| Crystal | Symmetry | System | Functional | Remark | Result | expt. |
|---|---|---|---|---|---|---|
| InB4Sb5 | R3m | - | r²SCAN | - | computed bandgap 0.00 eV | - |
| KNaAl2Te4 | I422 | -3% axial strain in the [001] direction | PET-OMAD-S (machine-learned potential) | - | energy difference ΔE with respect to the unstrained lattice 5.350 meV/atom; longitudinal stress in uniaxial tension (+) or compression (−) -1.947 GPa | - |
| MgCd2ZnS4 | P3m1 | +1% uniaxial strain along [1-100] | r²SCAN | - | direction-averaged hole mass mh (harmonic mean) 0.534 mₑ; energy difference ΔE with respect to the unstrained lattice 0.357 meV/atom; longitudinal stress in uniaxial tension (+) or compression (−) 0.563 GPa | - |
| Be2InN2Cl | P-6m2 | - | GGA-PBE | without LO-TO splitting | highest optical phonon frequency at Γ 754 1/cm | - |
| InGa2N3 | P3m1 | - | GGA-PBEsol | - | computed Eg^dir 0.430 eV | - |
| ordered In0.8Al0.2Sb | R3m | - | PET-OMAD-S (machine-learned potential) | - | ΔHf -0.07 eV per atom | - |
| magnetite (Fe3O4) | Fd-3m | - | GGA-PBEsol | doubtful | N(E) within ~0.4 eV of EF 0.497 states/eV per atom; maximum site-projected spin moment 3.480 μ_B | ordered moment = 3.82 μB (single crystal, for Fe, 298 K, A (tetrahedral) site, 1.2% Ti, room temperature uncertain) |
| Mo6CoCu | Pm-3 | - | MACE-MPA-0 (machine-learned potential) | - | V/N 14.9 A^3/atom | - |
| In3GaTe2Se2 | - | sheet, ΔL/L0 = +2% along the in-plane direction orthogonal to a shortest lattice vector, other dimensions clamped | HSE | - | computed Eg^dir 2.041 eV | - |
| Nb6CP5 | P2/m | - | GGA-PBEsol | - | N(E) within ~0.4 eV of EF 0.579 states/eV per atom | - |
| beta′-AgZn | Pm-3m | - | DFT-LDA | - | N(E) within ~0.2 eV of EF 0.230 states/eV per atom; average band velocity magnitude at EF 14.54 10⁵ m/s; G_VRH 27.43 GPa; Hill Young's modulus EH 77.21 GPa; elastic tensor component C11 141.8 GPa; elastic tensor component C12 137.7 GPa | C11 = 101.9 GPa (ultrasonic pulse-echo data of Matsuo 1980) |
| ZrS2 | - | sheet | GGA-PBEsol | - | electron affinity χ 5.35 eV | - |